formula & space group & system & method & result & expt. \\
\hline
C_B(-2,0) C_B(0,0) C_B(0,1) C_N(-1,-1) C_N(0,-1) C_N(0,0) defect in hBN & - & - & ΔSCF with r²SCAN & triplet excitation energy 1.04 eV & - \\
orthorhombic Ba₃PN & Pnma & (101) facet & r²SCAN+rVV10 & γ_surf 0.70 J/m² & - \\
Th2COF2 & P-4m2 & - & r²SCAN+rVV10 & D_calc 9.10 g cm⁻³; decomposition energy (negative if stable) 8 meV per atom; E_coh 7.29 eV atom⁻¹ & - \\
(0001) facet of Ru (200 °C, 100 Pa) & - & - & RPBE & lowest energy of exchange with the subsurface layer 0.00 eV; ΔE‡(OH + H) 1.08 eV & - \\
monoclinic TlInCl₆ & C2 & - & r²SCAN+rVV10 & formation energy from the elements -1.20 eV atom⁻¹ & - \\
InSe with 20% GaSe, doped with 10^15 cm⁻³ Cd, grown at 325 °C with anion share 1 & - & - & r²SCAN & log₁₀ of the free-hole density n_h in cm⁻³ 15.00; acceptor ionization energy 0.0719 eV; dopant chemical potential relative to saturation -0.0202 eV & - \\
orthorhombic ordered ZnHf₀.₅Ti₀.₅N₂ & Pmn2₁ & - & HSE06+D3 & computed smallest valence-to-conduction band separation at the same k-point 2.47 eV; D_calc 7.74 g cm⁻³ & - \\
cubic ScPd₃B & Pm3̄m & - & r²SCAN+rVV10 & magnetic moment per atom 0.00 μ_B/atom & - \\
PdF4 & I41md & - & a learned potential, on slabs that it relaxed and DFT didn't & average surface energy of the equilibrium crystal shape from slabs relaxed with a machine-learned potential rather than DFT 0.67 J/m²; Wulff area fraction of the main facet family from slabs relaxed with a machine-learning potential but not with DFT 48 %; Wulff shape flatness (MLIP-relaxed slabs, no DFT relaxation) 1.04; Wulff shape elongation (MLIP-relaxed slabs, no DFT relaxation) 1; sphericity Ψ of the Wulff construction from slabs optimized with a machine-learned interatomic potential and not with DFT 0.93 & - \\
cubic GdIr₂ & Fd3̄m & - & r2SCAN & formation energy from the elements -0.83 eV atom⁻¹ & formation enthalpy = -210 kJ/mol (powder, direct synthesis calorimetry) \\
sulvanite Cu3NbSe4 & P-43m & - & DD-r²SCANH with spin-orbit coupling & computed energy gap 2.37 eV & band gap = 2.13 eV (optical) \\
monoclinic Hf₂Bi & C2/m & - & r²SCAN+rVV10 & magnetic moment per atom 0.00 μ_B/atom & - \\
orthorhombic Cs₂ZnS₂ & Ibam & H interstitial defect & the study of a defect (r²SCAN+rVV10, against HSE06's band edges) & mid-gap defect formation energy in the most favourable chemical-potential limit 1.67 eV & - \\
CsBiO2 & C2/c & - & r2SCAN & magnetic moment per atom 0.00 μ_B/atom & - \\
cubic Be₄WO₇ & F4̄3m & - & r2SCAN & magnetic moment per atom 0.00 μ_B/atom & - \\
orthorhombic CsInSiO₄ & Imm2 & (010) facet & band alignment in G0W0 (on r²SCAN's bands) & quasiparticle ionisation energy (IE) from G_0W_0 8.84 eV; depth of the G0W0 conduction band minimum below the vacuum level at the most stable surface 3.20 eV & - \\